Br$_{6}$CeLa (P$\bar{6}$), uniaxially strained by -1.5% along [0001] / PBE / largest spin moment on one atom: 0.993 μB / uniaxial stress, positive in tension: -0.340 GPa
Fe$_{2}$NiO$_{6}$Rb$_{4}$ (C2/m) / r²SCAN / largest spin moment on one atom: 2.730 μB
MnO$_{4}$Ti (Cmmm), +0.8% isotropic strain within the (100) plane / LDA / largest spin moment on one atom: 2.478 μB / energy relative to the unstrained cell: 2.114 meV/atom / mean in-plane stress, positive in tension: 4.885 GPa
magnesium chromite (Fd$\bar{3}$m), in the MgTi$_{2}$O$_{4}$ lattice / PBE / largest spin moment on one atom: 2.844 μB; vs measured: unstrained MgCr2O4 (spinel, Fd-3m): ordered moment 2.2 μB (for Cr)
KSi3VO9 (P-6c2) / PBE+U / largest spin moment on one atom: 0.000 μB
MnO$_{4}$Sb (C222$_{1}$) / PBE+U / largest spin moment on one atom: 3.930 μB
Co$_{6}$IrMn$_{4}$Si$_{6}$ (Im$\bar{3}$m) / PBE / largest spin moment on one atom: 3.130 μB
AlBi2FeO6 (R3, no. 146), +3% biaxial strain in the (0001) plane, other dimensions held / vdW-DF-cx (remark: not the ground state) / largest spin moment on one atom: 3.948 μB
AlBa$_{2}$Ni$_{2}$ (Fdd2) / PBE / largest spin moment on one atom: 0.000 μB
cubic perovskite O$_{3}$PbV, ferromagnetic (111) planes stacked antiferromagnetically / HSE03 / largest spin moment on one atom: 0.678 μB
trirutile CrF$_{6}$Li$_{2}$ / PBE+U / largest spin moment on one atom: 2.020 μB
manganese(II) iodide, 2D form, in the MgI$_{2}$ lattice / HSE06 / largest spin moment on one atom: 4.534 μB
ErTaP2Cl2 (R-3m), at 6 GPa / HSE03 / largest spin moment on one atom: 2.496 μB
cubic spinel cadmium chromite / r²SCAN / largest spin moment on one atom: 2.459 μB
As$_{2}$EuNiPd (P4/nmm), in the EuPdPtAs$_{2}$ lattice / WC / largest spin moment on one atom: 6.677 μB
Bi$_{4}$FeMn$_{3}$O$_{12}$ (R3) / r²SCAN / largest spin moment on one atom: 4.020 μB